DFT results

At the HSE06 level, B1 CaS shows a unit-cell edge length a of 5.696 angstrom. In the lab, CaS (Fm-3m) shows a = 5.69 Å (powder, X-ray diffraction).

At the HSE06+D3 level, Bi2CdS4 (C2/m) shows a unit-cell edge length a of 12.874 angstrom, a b-axis lattice constant of 3.929 angstrom, a c of 14.407 angstrom and a lattice parameter β of 116.39 degrees. When Bi2CdS4 (C2/m) is measured, a = 13.12, b = 3.986, c = 14.623 Å (single crystal, 296.2 K, single-crystal X-ray diffraction, on the paper's own axes).

At the r2SCAN+rVV10 level, cubic Sn2Ta2O7 (tin tantalum oxide) (No. 227) shows a unit-cell edge length a of 10.600 angstrom. Experiment gives it a = 10.48 Å (pyrochlore).

At the PBE0 level, delafossite CuGaO2 (R-3m) shows a unit-cell edge length a of 2.980 angstrom and a c of 17.128 angstrom. Measurements on it find a = 2.98, c = 17.1 Å (delafossite).

According to PBEsol, orthorhombic BaZnOS (No. 63) has a unit-cell edge length a of 3.912 angstrom, a b-axis lattice constant of 12.755 angstrom and a c of 6.050 angstrom. In the lab, BaZnOS (Cmcm) shows a = 3.962, b = 12.854, c = 6.117 Å (240 K, diffraction, on the paper's own axes).

At the PBE level, NiSO4 (Cmcm) shows a unit-cell edge length a of 5.201 angstrom, a b-axis lattice constant of 7.971 angstrom and a c of 6.438 angstrom. Experimentally, it has a = 5.155, b = 7.842, c = 6.338 Å (diffraction, on the paper's own axes).

At the vdW-DF3-opt2 level, B2 TlCl shows a unit-cell edge length a of 3.808 angstrom. As measured, TlCl (Pm-3m) has a = 3.83 Å (CsCl type, 298 K).

At the revPBE+D3 level, alpha-NbO2 shows a unit-cell edge length a of 13.694 angstrom and a c of 6.012 angstrom. Experiment gives it a = 13.7, c = 5.99 Å (powder neutron diffraction).

According to r2SCAN-L, CsAg5Te3 (P42/mnm) has a unit-cell edge length a of 14.850 angstrom and a c of 4.629 angstrom. In experiments on it, a = 14.67, c = 4.6 Å.

According to r2SCAN+rVV10, rhombohedral TlBiS2 (thallium bismuth sulfide) (No. 166) has a unit-cell edge length a of 4.095 angstrom and a c of 22.098 angstrom. In experiments on it, a = 4.104, c = 21.872 Å (295 K, diffraction).

According to r2SCAN, iridarsenite (IrAs2) has a unit-cell edge length a of 6.090 angstrom, a b-axis lattice constant of 6.097 angstrom, a c of 6.189 angstrom and a lattice parameter β of 112.89 degrees. Experimentally, it has a = 6.055, b = 6.072, c = 6.159 Å (powder, on the paper's own axes).

At the rVV10 level, tetragonal Mn-Sn compound MnSn2 (No. 140) shows a unit-cell edge length a of 6.694 angstrom and a c of 5.456 angstrom. As measured, it has a = 6.66, c = 5.44 Å (CuAl2 type, X-ray diffraction).